1. Na2CdSTe [P3m1]: GGA-PBEsol atomic volume 25.8 Å3/atom
2. C16H2Br2F10N4 [P-1], at 4 GPa: HSE06+D3 atomic volume 10.6 Å3/atom [lab value: C16H2Br2F10N4 (P-1) at ambient pressure: volume 12.45 Å³/atom (100 K, diffraction)]
3. MgAg2SiTe4 [I-42m], -1.5% uniaxial strain along [110]: PET-OMAD-S (machine-learned potential) atomic volume 30.4 Å3/atom
4. Fe3Al4 [C2/m]: PET-OMat-S (machine-learned potential) (remark: doubtful: it relaxed to a cell whose proportions differ from the given one's by over 8%) atomic volume 13.4 Å3/atom
5. OsTlBr6 [R-3m], +1.5% uniaxial strain along [11-20]: r2SCAN meta-GGA atomic volume 32.4 Å3/atom
6. Zr27O49 [P3m1], +1.6% biaxial strain in the (11-20) plane: MACE-MPA-0 (machine-learned potential) atomic volume 12.2 Å3/atom
7. AgScSe2 [P4_2/m]: OFR2 atomic volume 29.5 Å3/atom
8. Zr5Se4 [I4/m], -1% uniaxial strain along [110]: PET-MAD-S 1.6 (machine-learned potential) atomic volume 22.3 Å3/atom
9. C16H8Br2As2O2 [P2_1/c]: rVV10 (remark: doubtful: the cells may differ in a second way, such as a distortion that only some of them made, so their differences needn't come from the stated change) atomic volume 12.1 Å3/atom
10. InAl5P2As4 [P3m1], at 0.5 GPa: DFT-LDA atomic volume 22.3 Å3/atom
11. gamma-dinickel orthosilicate, at 20 GPa: r2SCAN meta-GGA atomic volume 8.6 Å3/atom [lab value: Ni2SiO4 (Fd-3m) at ambient pressure: volume 9.30 Å³/atom (293 K, diffraction)]
12. Mo3VS2Se6 [Pm]: r2SCAN+D3(BJ) atomic volume 19.6 Å3/atom